DFT results

DFT (PBE) gives Mg3TiNi2 (#227) an a of 11.61 Å. As measured, Mg3TiNi2 (Fd-3m) has a = 11.618 Å (X-ray powder diffraction).

rVV10 gives W3MoS8 (#187) an a of 3.214 Å, a cell length c of 24.93 Å, a density ρ of 6.730 g cm⁻³, a nearest-neighbor distance averaged over all atoms of 2.439 Å, a distance from molybdenum to the closest atom in its first coordination shell of 2.435 Å and a longest Mo bond length in the first coordination shell of 2.435 Å.

DFT (PBEsol) predicts that Ni2GeSi (#26) ((001)-plane biaxial strain: +3%) has an a of 3.526 Å, a lattice parameter b of 5.793 Å, a cell length c of 5.043 Å, a density ρ of 7.031 g cm⁻³, a nearest-neighbor distance averaged over all atoms of 2.304 Å and a distance from nickel to the closest atom in its first coordination shell of 2.280 Å.

DFT (PBE) predicts that Cs2PbO3 (#36) has an a of 11.59 Å, a lattice parameter b of 7.877 Å, a cell length c of 6.196 Å, a density ρ of 6.120 g cm⁻³ and a nearest-neighbor distance averaged over all atoms of 2.433 Å. As measured, it has a = 11.32, b = 7.84, c = 6.05 Å (on the paper's own axes).

PBE+U predicts that NaV6O15 (Cm) has an a of 15.87 Å, a lattice parameter b of 3.663 Å, a cell length c of 10.28 Å and an angle between the a and c axes of the conventional cell of 110.8 °.

DFT (PBE) gives L21 AuCuZn2 (under uniaxial strain of +1% in the [111] direction) an a of 6.168 Å, a density ρ of 11.08 g cm⁻³, a nearest-neighbor distance averaged over all atoms of 2.660 Å, a distance from gold to the closest atom in its first coordination shell of 2.667 Å and a longest Au bond length in the first coordination shell of 2.683 Å. When unstrained AuCuZn2 (β″, Heusler (Cu2MnAl type), Fm-3m) is measured, a = 6.11 Å.

rev-vdW-DF2 predicts that GeBi2As2I2 (#166) has an a of 4.198 Å, a cell length c of 41.64 Å, a density ρ of 7.009 g cm⁻³ and a nearest-neighbor distance averaged over all atoms of 2.988 Å.

DFT (PBEsol) predicts that PtPdSn8 (#21) (under uniaxial strain of +1% in the [100] direction) has an a of 6.482 Å, a lattice parameter b of 11.34 Å, a cell length c of 6.384 Å, a density ρ of 8.851 g cm⁻³, a nearest-neighbor distance averaged over all atoms of 2.780 Å and a distance from tin to the closest atom in its first coordination shell of 2.779 Å.

DFT (PBE) gives Ca2SbPO6 (Fm-3m) an a of 7.865 Å, a density ρ of 4.491 g cm⁻³, a nearest-neighbor distance averaged over all atoms of 1.991 Å, a distance from antimony to the closest atom in its first coordination shell of 2.199 Å and a longest Sb bond length in the first coordination shell of 2.199 Å.

DFT (PBE) predicts that Hf2ZrTiO8 (#121) ((001)-plane biaxial strain: +2%) has an a of 5.146 Å, a cell length c of 10.39 Å, a density ρ of 7.531 g cm⁻³, a nearest-neighbor distance averaged over all atoms of 2.003 Å, a distance from titanium to the closest atom in its first coordination shell of 1.875 Å and a longest Ti bond length in the first coordination shell of 1.875 Å.

DFT (PBE) gives MgMnOSe (#6) ((010)-plane biaxial strain: -1%) an a of 6.207 Å, a lattice parameter b of 3.341 Å, a cell length c of 6.405 Å, a density ρ of 4.766 g cm⁻³, a nearest-neighbor distance averaged over all atoms of 2.256 Å and a distance from magnesium to the closest atom in its first coordination shell of 2.128 Å.

DFT (PBEsol) predicts that Pd5CdSe (#123) has an a of 3.997 Å, a cell length c of 6.985 Å, a density ρ of 10.77 g cm⁻³ and a nearest-neighbor distance averaged over all atoms of 2.591 Å. In experiments on it, a = 4.006, c = 7.005 Å (powder XRD).

PBE+D3(BJ) predicts that TiPt3S6Se2 (#156) ((0001)-plane biaxial strain: -1.2%) has an a of 3.537 Å, a cell length c of 20.38 Å, a density ρ of 7.396 g cm⁻³, a nearest-neighbor distance averaged over all atoms of 2.420 Å, a distance from selenium to the closest atom in its first coordination shell of 2.470 Å and a longest Se bond length in the first coordination shell of 2.476 Å.

DFT (PBEsol) gives lanthanum yttrium oxide (#156) ((0001)-plane biaxial strain: -2.4%) an a of 3.688 Å, a cell length c of 6.080 Å, a density ρ of 6.393 g cm⁻³, a nearest-neighbor distance averaged over all atoms of 2.293 Å and an out-of-plane strain normal to (0001) of 2.830 %.

DFT (PBE) gives Ag2Co2AlGaO6 (#25) (remark: not the ground state) an a of 3.354 Å, a lattice parameter b of 3.845 Å, a cell length c of 10.88 Å, a density ρ of 6.230 g cm⁻³, a nearest-neighbor distance averaged over all atoms of 2.003 Å and a distance from gallium to the closest atom in its first coordination shell of 1.901 Å.

DFT (PBE) gives MnP-type platinum monogermanide (#62) an a of 5.832 Å, a lattice parameter b of 3.753 Å, a cell length c of 6.164 Å, a density ρ of 13.18 g cm⁻³ and a nearest-neighbor distance averaged over all atoms of 2.512 Å. When PtGe (Pnma) is measured, a = 5.719, b = 3.697, c = 6.084 Å (diffraction, on the paper's own axes).